compound	symmetry	case	measured	method	remark	calculated band gap [eV]
wolframite-type nickel(II) molybdate	-	uniaxially strained by -0.8% along [010]	unstrained NiMoO4 (P2/c): band gap 1.7 eV (polycrystal, 295 K, optical reflectance edge)	GGA-PBEsol	doubtful: the gap is so narrow that the bands may be crossed or inverted	0.04
orthorhombic Cs2TlCl3	Immm	lattice parameters set to Cs2TlBr3 values	-	CAM-B3LYP	-	7.90
MgZn5Se2Te4	P3m1	-	-	WC	-	0.82
trigonal BaVAsO6	P312	-	-	HSE06 hybrid DFT	-	2.95
hexagonal Mo4InAlC2	P-6m2	-	-	SOGGA	-	0.00
4H-stannic sulfide	-	at 8 GPa	SnS2 (4-layer polytype, P63mc) at ambient pressure: band gap 2.22 eV (optical absorption)	rev-vdW-DF2	-	0.45
orthorhombic Ti3Si	Pmmn	-	-	r2SCAN meta-GGA	-	0.00
rhombohedral TaTi3Si4C8	R3m	at 6 GPa	-	r2SCAN+SOC	-	0.00
Y6IrO12	R-3	+4.5% uniaxial strain along [0001]	-	HSE06 hybrid DFT	-	2.09
cubic TaRu3	Pm-3m	-	-	GW (G0W0 from PBEsol)	-	0.00
full-Heusler MnFe2Si	-	+3% biaxial strain parallel to (001), zero out-of-plane strain	-	GGA-PBEsol	-	0.00
rock-salt ScSb	Fm-3m	-	-	AM05+SOC	-	0.00
monoclinic C6H6N2OS2	P2_1	at 0.5 GPa	-	HSE06+D3(BJ)	-	2.71
orthorhombic PtCo3B2	Fmm2	lattice parameters set to NiCo3B2 values	-	SOGGA	-	0.00
cubic HfIr	Pm-3m	lattice parameters set to TiIr values	-	GGA-PBEsol	-	0.00
tetragonal Y4O3	I4/mmm	-	-	HSE06 hybrid DFT	-	0.00
Rh3Ni5	I-4m2	-	-	HSE06 hybrid DFT	-	0.00
monoclinic VSn2S4Se2	C2/m	-	-	HSE06 hybrid DFT	-	0.00
orthorhombic C2Cl4N3As	Cmcm	lattice parameters set to C2Cl4N3P values	-	DFT-LDA	-	2.55
monoclinic C5FeO5	C2/c	-	-	r2SCAN0	-	5.84
tetragonal Mn2Ga5	P4/mbm	+3.6% biaxial strain parallel to (110), zero out-of-plane strain	-	HSE06 hybrid DFT	-	0.00
monoclinic Ni5Co2Pt4	Cm	lattice parameters set to Ni5Co2Cu4 values	-	GGA-PBEsol	-	0.00
orthorhombic PbCd4S3Se2	Imm2	-	-	r2SCAN+rVV10	-	1.27
SrSi2-type barium silicide	-	at 1.5 GPa	BaSi2 (orthorhombic, BaSi2 type, Pnma) at ambient pressure: band gap 1.3 eV (300 K, indirect; one of two listed values)	GGA-PBEsol	-	0.00
BaAl2Hf2O8	P-3	on the lattice of BaAl2Ti2O8	-	GW (G0W0 from PBEsol)	-	6.10
rhombohedral In2S3 (diindium trisulfide)	R-3c	uniaxially strained by +0.75% along [0001]	unstrained In2S3 (β, I41/amd): band gap 2.1 eV (indirect)	GGA-PBEsol	-	0.42
cubic AuCu2Al	F-43m	-	-	r2SCAN meta-GGA	-	0.00
tetragonal Zn8Pb	I4/mmm	-	-	r2SCAN+SOC	-	0.00
monoclinic Zn6SSe2Te3	Pm	(001) plane strained biaxially by -3%	-	r2SCAN+rVV10	-	1.39
orthorhombic C2Cl4N3P	Cmcm	(010) plane strained biaxially by +0.75%	-	HSE06+D3	-	4.96
triclinic CuS2C2O6F6	P-1	uniaxially strained by -1.5% along [010]	-	HLE16	doubtful: the gap is so narrow that the bands may be crossed or inverted	0.03
trigonal HgGeTe	P3m1	-	-	rVV10	-	0.00